{"formula": "Cr₃RuO₆", "sg": "C2, monoclinic", "xc": "HSE06", "calculated least direct gap [eV]": 2.13, "calculated band gap with spin-orbit coupling [eV]": 2.01}
{"formula": "Rb₃BiO₃", "sg": "P2₁3, cubic", "xc": "HSE06", "calculated least direct gap [eV]": 4.39, "calculated band gap with spin-orbit coupling [eV]": 4.28}
{"formula": "Cd₃BeO₄", "sg": "Pnma, orthorhombic", "xc": "HSE06", "calculated least direct gap [eV]": 1.83}
{"formula": "orthorhombic Rb₂MoO₄", "sg": "Pnma, orthorhombic", "xc": "PBEsol", "calculated least direct gap [eV]": 4.59, "calculated band gap with spin-orbit coupling [eV]": 4.59}
{"formula": "BiAlF₆", "sg": "R-3, rhombohedral", "xc": "HSE06", "calculated least direct gap [eV]": 7.20}
{"formula": "ZnPo", "sg": "P63mc", "xc": "HSE06", "calculated least direct gap [eV]": 0.54, "calculated band gap with spin-orbit coupling [eV]": 0.00}
{"formula": "TaSbO5", "sg": "Cc", "xc": "HSE06", "calculated least direct gap [eV]": 4.14}
{"formula": "InSbSe3", "sg": "Pnma", "xc": "r2SCAN+rVV10", "calculated least direct gap [eV]": 1.45, "experiment": "band gap = 0.92 eV (optical measurement)"}
{"formula": "Cs₁₀Mg₇Zn₃As₁₀", "sg": "C222, orthorhombic", "xc": "r²SCAN", "calculated least direct gap [eV]": 1.31, "calculated band gap with spin-orbit coupling [eV]": 1.18}
{"formula": "Y₄O₅Te", "sg": "P-3m1, trigonal", "xc": "HSE06", "calculated least direct gap [eV]": 1.55, "calculated band gap with spin-orbit coupling [eV]": 1.10}
{"formula": "Sr₃(BO₃)P", "sg": "P6₃/mmc, hexagonal", "xc": "HSE06", "calculated least direct gap [eV]": 3.16, "calculated band gap with spin-orbit coupling [eV]": 2.91}
{"formula": "ZnTeO₄", "sg": "I4₁md, tetragonal", "xc": "HSE06", "calculated least direct gap [eV]": 1.57, "calculated band gap with spin-orbit coupling [eV]": 1.24}
{"formula": "Rb₂BrClF₈", "sg": "Immm, orthorhombic", "xc": "HSE06", "calculated least direct gap [eV]": 5.08, "calculated band gap with spin-orbit coupling [eV]": 5.08}
{"formula": "AlSbO₄", "sg": "P2₁2₁2, orthorhombic", "xc": "HSE06", "calculated least direct gap [eV]": 4.03}
{"formula": "HfV₆O₁₇", "sg": "C2, monoclinic", "xc": "HSE06", "calculated least direct gap [eV]": 3.57, "density [g/cm³]": 3.23, "energy above competing phases [meV/atom]": 24}
{"formula": "Ti₃HBr₅", "sg": "Cm, monoclinic", "xc": "HSE06", "calculated least direct gap [eV]": 1.41, "calculated band gap with spin-orbit coupling [eV]": 1.13}